Simulation summary

clean InN (10-10), reaction Sc (adatom) + In (top layer) → Sc (top layer) + In (adatom) (an adatom's exchange into the top layer), lateral cell area of 1.61 nm² by rev-vdW-DF2//r2SCAN+rVV10 (remark: not checked against measurements) -> reaction energy -1.67 eV
gas-phase dissociative ionization e⁻ + SiH3(nPr) → SiH2(nPr)⁺ + H + 2 e⁻ by B2GP-PLYP-D3(BJ)//ωB97X-D3(BJ) (remark: not checked against measurements) -> thermochemical threshold energy at 0 K 10.75 eV
gas-phase reaction SiCl3I → SiCl3 + I by a collision-limit estimate on ωB97M-V//PBE0-D3(BJ) with Lindemann falloff (remark: not checked against measurements) -> log10 of an upper bound on the rate constant in s⁻¹ (300 °C, in 100 Pa of N2) -11.4
clean Pt(111), reaction Ru(dmbd)(CO)3 → Ru(dmbd)(CO)2* + CO* (dissociative adsorption; dmbd = 2,3-dimethylbutadiene), lateral cell area of 1.07 nm² by RPBE//r2SCAN+rVV10 (remark: r2SCAN+rVV10 missed its lab check on barriers; its electronic state is in doubt) -> activation barrier (from the adsorbed state) 0.11 eV, transition-state energy (relative to the separated reactants) 0.05 eV, reverse barrier 0.64 eV
Co(0001)-(1×1)-H with H in all fcc hollows, surface Co atom (bonded to 3 H and 9 Co; level with the surface's top heavy atom; one of 16 alike) by r2SCAN ΔSCF on r2SCAN+rVV10 geometries (remark: about the mean of a spin-split line) -> core-level Co 2p3/2 binding-energy shift (relative to the substrate's own line) -0.05 eV, initial-state part of the Co 2p3/2 shift (relative to the substrate's own line) 0.10 eV, final-state (screening) part of the Co 2p3/2 shift (relative to the substrate's own line) -0.15 eV
a shorted capacitor of polar (Pca21) Hf0.5Zr0.5O2 (001) between Mo(110) electrodes, 8 cation planes thick, ordered alloy, bcc Mo strained to fit the film, abrupt single-domain model, polarization counted from cubic fluorite, polarized from bottom to top, with one O vacancy between cation planes 2 and 3 from the bottom, on a site that is threefold in the bulk, one per 79 Å², neutral cell by PBEsol on r2SCAN+rVV10 geometries (remark: not checked against measurements) -> vacancy formation energy (relative to O2 at 0 K, uncorrected) 6.05 eV
orthorhombic Pca2_1 ZrO2 with La and Si on 6.25% and 3.12% of the cation sites and compensating V_O on 1.56% of the O sites, fully relaxed, single Zr29La2SiO63 SQS by hybrid DFT (HSE06) (remark: not checked against measurements; the polar phase is strongly distorted) -> mean optical permittivity 4.57
atomic Co adsorbed on Si-terminated CoSi2(111) precovered with 16.1 Si per nm², lateral cell area: 1.12 nm² by RPBE//rev-vdW-DF2 (remark: the same calculation in rev-vdW-DF2 missed its lab check on clean surfaces) -> formation energy (against Co(s)) 0.37 eV, change in adsorption energy from the clean surface (positive if weaker) 0.75 eV
water attack with Si–N bond rupture, facilitated by H3PO4 in aqueous solution, on SiH-NH at a corner of the Si4(NH)6 cage (a silicon nitride cluster with H on all other corners), 3 additional explicit water molecules, 1 M etchant, associative mechanism by r2SCAN-D4/SMD//B3LYP-D4 (remark: this method missed its lab check; in ωB97M-V/SMD it lies below a neighboring minimum, so is no barrier from that side) -> Gibbs energy of the second transition state relative to the separated reactants (Si-N breaks and H transfer, 25 °C) -26.3 kJ/mol
AlMe3 adsorbed on AlN(0001), with three F for every four top Al atoms, associative (non-dissociative) adsorption at 1.00 nm⁻² by rev-vdW-DF2//r2SCAN+rVV10 (remark: not checked against measurements; the slab has an unscreened polarization field; a bond of the surface opens) -> adsorption energy (against half a free Al2Me6 molecule) -2.42 eV
a 3-atom Pt cluster on bare θ-TaN(0001), ending in Ta, lowest form found, unreacted with the surface by r2SCAN+rVV10 (remark: this method missed its lab check; the program warned about an electronic state; the slab's magnetism may be an artefact) -> binding energy per atom against isolated adatoms (positive if bound) -0.01 eV, energy to detach one atom as an isolated adatom 0.08 eV, energy per atom relative to the bulk metal -1.38 eV, binding energy per atom against free atoms (positive if bound) 7.49 eV
PtF4 (Fdd2, #43) by optB88-vdW//rev-vdW-DF2 (remark: not checked against measurements; has imaginary modes) -> formation energy -1.38 eV per atom [experiment: formation enthalpy = -681.2 kJ/mol, or -1.412 eV per atom (at 298 K, by solution calorimetry)]
β-Si3N4(0001) with a mixed termination of 6.0 NH2 nm⁻² and 6.0 NH nm⁻², etch step (*N)2(*NH)GeF + HCl(g) → (*N)2GeClF···*NH2 (HCl adding across the Ge-N back bond (to *NH); Ge in place of the reacting Si atom), 1.50 nm² slab model by transition-state theory on rev-vdW-DF2//r2SCAN+rVV10 (remark: r2SCAN+rVV10 missed its lab check on barriers; a higher saddle may lie on the way) -> log10 of the rate of crossing the barrier in s⁻¹ (from the gas at 1 Torr, per free site, 250 °C) 0.0, log10 of the rate of crossing the barrier in s⁻¹ (from the gas at 1 Torr, per free site, 600 °C) 1.1
gas-phase reaction Al(hfac)Cl2 → Al(CF3)Cl2 + CF3C(O)CHCO, hfac: hexafluoroacetylacetonate by ωB97M-V//PBE0-D3(BJ) (remark: not checked against measurements) -> reaction enthalpy at 298 K 352.3 kJ/mol
Ti-substituted Pca2₁ Hf0.5Zr0.5O2, 12.5% of cation sites, ε_biax = 0%, (111) film, one Hf14Zr14Ti4O64 SQS, monodomain, axes: 1 long, 3 along P (P = 0 in fluorite) by DFT (LDA) (remark: not checked against measurements) -> elastic constant C11 377 GPa, elastic constant C22 396 GPa, elastic constant C33 378 GPa, elastic constant C23 128 GPa, elastic constant C13 109 GPa, elastic constant C12 149 GPa
monoclinic ZrO2(-111) ALD starting surface with 4.5 bridging hydroxyls (OH) per nm², reaction O-H* + Ti(NMe2)4 → O-Ti(NMe2)3* + HNMe2 (first ligand exchange), lateral cell area of 1.33 nm² by rev-vdW-DF2//r2SCAN+rVV10 (remark: not checked against measurements) -> adsorption energy before reaction (negative if bound) -1.26 eV, reaction energy (from the separated reactants to the separated products) -1.30 eV, reaction energy (from the separated reactants to the separated products, at the best site found) -2.51 eV, reaction energy (from the separated reactants to the adsorbed products, before desorption) -1.34 eV, desorption energy of the gaseous product 0.04 eV
amorphous oxide with a metal composition of In:Ga:Zn = 2:2:1, O atom (bonded to 1 In and 2 Ga; 2.66 Å from the defect) at interstitial H (charge +1; as a hydroxyl; nearest metals Ga at 2.3 Å, Zn at 2.6 Å, Ga at 2.9 Å, In at 3.1 Å and Ga at 3.2 Å) by LAK on r2SCAN geometries (remark: such values missed their lab check; a learned potential made the glass; includes a lasting rearrangement of the glass) -> quadrupole coupling C_Q of ¹⁷O 4.40 MHz
non-crystalline InGaZnO4 formed by cooling at 3 kelvin per picosecond, O atom (neighbours Ga at 1.83 Å (which has 4 O), Ga at 1.87 Å (5 O), In at 2.22 Å (5 O); 3.32 Å from the defect) at an O vacancy (charge 0; the missing O was bonded to 2 In and 1 Zn; nearest metals In at 1.8 Å, In at 1.9 Å, Zn at 2.0 Å, Ga at 3.0 Å and Zn at 3.4 Å), broadening of 1 eV, energy axis shifted so the ZnO peak matches experiment by r2SCAN with a full core hole (remark: such values missed their lab check; a learned potential made the glass) -> onset of the O K-edge absorption (where the cross-section reaches 0.25 Mb) 531.77 eV, centroid of the O K-edge absorption (over 528 to 548 eV) 539.08 eV, peak energy of the O K-edge absorption (1st of 3 peaks) 535.3 eV, peak energy of the O K-edge absorption (2nd of 3 peaks) 538.4 eV, peak energy of the O K-edge absorption (3rd of 3 peaks) 545.7 eV
amorphous SiBCN with 8 at.% H (Si28B24N54C8H10 model), one He atom, most stable site in a single supercell, center 3 Å from the nearest unperturbed host atom, shortest guest–host distance d(He–H) = 3.01 Å by r2SCAN+rVV10 (remark: not checked against measurements; the glass is a bond-switching model) -> solution energy (from the free gas, negative if bound) -0.05 eV, zero-point correction to the solution energy 0.02 eV
gas-phase ion-pair formation e⁻ + Cu(OMe) → Cu⁻ + OCH3⁺ (rearranged) + e⁻ by PBE0-D3(BJ)//ωB97X-D3(BJ) (remark: not checked against measurements) -> thermochemical threshold energy at 0 K 8.51 eV
gas-phase dissociative electron attachment e⁻ + MoO(OEt) → MoO + OEt⁻ by CCSD(T)//ωB97X-D3(BJ) (remark: not checked against measurements; some of this molecule's thresholds have a large triples correction) -> thermochemical threshold energy at 0 K 2.98 eV
baddeleyite-type HfO2, N–N defect pair (N_i–N_i), ground-state configuration in each charge state by DFT (r2SCAN) (remark: not checked against measurements) -> lowest principal value of the elastic dipole (positive if it expands the crystal) (charge +4, Fermi level at the valence band top) 11.1 eV, middle principal value of the elastic dipole (positive if it expands the crystal) (charge +4, Fermi level at the valence band top) 14.9 eV, highest principal value of the elastic dipole (positive if it expands the crystal) (charge +4, Fermi level at the valence band top) 25.5 eV
α-AlF3(01-12), five-coordinated site, reaction Al* + F* + NH3(g) → Al(NH2)* + HF(g) at a top Al atom (originally bonded to 5 F), A = 1.92 nm² per surface cell by ωB97M-V//r2SCAN+rVV10 (remark: not checked against measurements) -> reaction energy of the ligand's uptake 0.44 eV
dangling bond of Si3≡Si• type near the Si(001)/HfSiO4 interface, 0.5 Å into the Si from interface 2, the lower (001) face of Si against HfSiO4, total charge 0, reaction: Si-H → bare Si + H in a nearby bond by hybrid DFT (HSE06) (remark: one path at one site in one model; this method missed its lab check) -> forward barrier 2.51 eV, reverse barrier 0.60 eV, reaction energy (final less initial state) 1.91 eV
gas-phase ion-pair formation e⁻ + SiH3(hmds) → SiH3⁻ + hmds⁺ (rearranged) + e⁻, hmds: bis(trimethylsilyl)amido by r2SCAN-D4//ωB97X-D3(BJ) (remark: not checked against measurements) -> thermochemical threshold energy at 0 K 8.72 eV
gas-phase dissociation Ti(OEt)3⁺ → Ti(OEt)2 + OEt⁺ (rearranged) by ωB97M-V//ωB97X-D3(BJ) (remark: not checked against measurements) -> dissociation energy at 0 K 4.22 eV
sinoite (Si2ON2), B-on-N substitution (B_N) by r2SCAN with HSE06 band edges -> zero phonon line (electron capture at charge 0) 3.46 eV, relaxation energy (electron capture at charge 0) 0.84 eV, mean phonon energy (electron capture at charge 0) 94 meV, lower bound on the Huang Rhys factor (electron capture at charge 0) 8.9, classical barrier to nonradiative capture (electron capture at charge 0) 2.05 eV, emission width at 300 K (electron capture at charge 0) 0.68 eV
germanium Ge-Ge bond oxidation (aqueous, oxidizer H2O2, cluster model GeH(OH)2-GeH3), stepwise oxidative pathway, 1 M etchant, 3 added explicit waters by PBE0-D3(BJ)/SMD//B3LYP-D4 (remark: this method missed its lab check; in ωB97M-V/SMD it lies below a neighboring minimum, so is no barrier from that side) -> Gibbs energy of the first transition state relative to the separated reactants (Ge-O forms and 2 H transfers, 25 °C) 77.7 kJ/mol
F_O in amorphous In-Ga-Zn-O (In:Ga:Zn = 1:1:4), O position with an original first shell of Ga at 1.86 Å, Zn at 2.06 Å and In at 2.09 Å, EC − EF = 0, w.r.t. ½F2 and ½O2 by HSE06 (relaxed in HSE06) (remark: a learned potential made the glass; not checked against measurements; one site in one model; may include the glass's own relaxation; includes a lasting rearrangement of the glass) -> formation energy (charge -1) 0.91 eV
single-layer In2Se3 (α-In2Se3 prototype), at +2% biaxial strain, in a form with sixfold metals and the middle anion moved towards a lower metal, on the polar form's lattice by r2SCAN+rVV10 (remark: not checked against measurements) -> energy relative to the polar form 56.38 meV per 5-atom cell
zinc-blende CdS (F-43m), interstitial Mg, in the growth that favours it most, with chemical potentials relative to the elements of -1.74 eV for Mg by r2SCAN with HSE06 band edges + a hydrogenic model with r2SCAN's band mass (remark: a lower state may be missing; not checked against measurements) -> formation energy with Fermi level at valence band top (charge +1) 0.13 eV, formation energy with Fermi level at valence band top (charge 0) 2.21 eV
nitrogen substituting for oxygen in amorphous Ga2O3, on a threefold O site with Ga neighbors at 1.82, 1.87 and 2.16 Å in the pristine host, Fermi energy at the conduction band edge, with respect to ½N2 and ½O2 by HISS (remark: a learned potential made the glass; not checked against measurements, and a related check on crystals missed; a single hole may be bound too weakly; one site in one model) -> formation energy (charge 0) 4.70 eV